Within r²SCAN, Al4CuRu (space group P4/mmm) ((001)-plane biaxial strain: +2%) is found to have an average volume per atom of 17 Å3/atom.
Within SevenNet-l3i5 (machine-learned potential), AlGa2ScO6 (space group R3) (R3 ordering, 46% unlike pairs) is found to have an average volume per atom of 10 Å3/atom.
Within GGA-PBE, LaCsCl4 (space group R-3m) (pressurized to 4.5 GPa) is found to have an average volume per atom of 30 Å3/atom.
beta-HgS (space group F-43m) was studied in GGA-PBEsol, where its average volume per atom equals 26 Å3/atom. Experimentally, it has a volume of 25.05 Å³/atom (diffraction).
Ag2O (space group Fm-3m) was studied in DFT-LDA, where its average volume per atom equals 14 Å3/atom. Measurements on Ag2O (Pn-3m) find a volume of 17.50 Å³/atom (diffraction).
Within GFN1-xTB (tight binding), HfTi2O5 (space group Cm) is found to have an average volume per atom of 11 Å3/atom.
SiO2 (space group P1) ((001)-plane biaxial strain: -1%) was studied in Vashishta (force field), where its average volume per atom equals 17 Å3/atom. When unstrained SiO2 (P1) is measured, the volume is 14.74 Å³/atom (diffraction).
Within PET-MAD-S 1.6 (machine-learned potential), Zr2PtNiSn2 (space group R3m) is found to have an average volume per atom of 20 Å3/atom.
Within GGA-PBE, PdCo3Te4 (space group P2/m) ((100)-plane biaxial strain: -1.2%) (remark: doubtful) is found to have an average volume per atom of 19 Å3/atom.
VTaO5 (space group Pm) was studied in GGA-PBE, where its average volume per atom equals 13 Å3/atom. Experimentally, VTaO5 (Pnma) has a volume of 16.19 Å³/atom (diffraction).
Within CHGNet 0.3.0 (machine-learned potential), AlFeLa2O6 (space group R-3) is found to have an average volume per atom of 12 Å3/atom.
Within r²SCAN, WGeSi (space group Cm) is found to have an average volume per atom of 14 Å3/atom.